Computed values

MACE-MPA-0 (machine-learned potential) run on PbGe3C (space group Imm2) finished: E_form = 0.43 eV per atom
M06-SX run on cubic SnTa3 (space group Pm-3n), pressure: 8 GPa finished: D(E) averaged from about 0.2 eV below to about 0.2 eV above EF = 0.532 states/eV per atom
r²SCAN+D3(BJ) run on orthorhombic C8O4S2 (space group Pnnm) (remark: doubtful) finished: unit-cell edge length a = 4.013 angstrom, lattice parameter b = 8.817 angstrom
HSE12s run on Sn4Se3Te, sheet, +0.75% biaxial strain in its plane (remark: doubtful) finished: electron band mass = 0.16 m_e
DFT (r2SCAN) run on tetragonal Fe4MnV5 (space group P4/mmm) (remark: doubtful) finished: total magnetic moment per atom = 0.36 μB per atom
DFT (PBEsol) run on copper molybdate-III (remark: not the ground state) finished: mean atomic volume = 11.0 Å³/atom [experiment: volume = 11.13 Å³/atom (diffraction)]
DFT (PBEsol) run on tetragonal Hf2InMo (space group P4/mmm) (remark: without LO-TO splitting) finished: top zone-centre optical mode = 196 1/cm
SOGGA11 run on tetragonal BaGe3Ni (space group I4mm) finished: D(E) averaged from about 0.2 eV below to about 0.2 eV above EF = 0.410 states/eV per atom
SG4 run on trigonal Cd4HgSe6Zn (space group P3m1) finished: lowest q = 0 optical phonon frequency ν_opt (minus sign if imaginary) = 16.47 1/cm
DFT (PBEsol) run on PtCoGeSi (space group P4mm), on the lattice of PtTiGeSi finished: bulk modulus = 99 GPa
DFT (PBEsol) run on rhombohedral Al4RhRu2 (space group R-3m) finished: bulk modulus = 172 GPa
MACE-MPA-0 (machine-learned potential) run on hexagonal AsFeNi (space group P-62m) (remark: not the ground state) finished: Voigt–Reuss–Hill shear modulus = 42.96 GPa, Hill-averaged Young's modulus = 116.1 GPa, second-order elastic constant C11 = 206.2 GPa, second-order elastic constant C12 = 99.65 GPa, second-order elastic constant C13 = 101.2 GPa, second-order elastic constant C33 = 165.2 GPa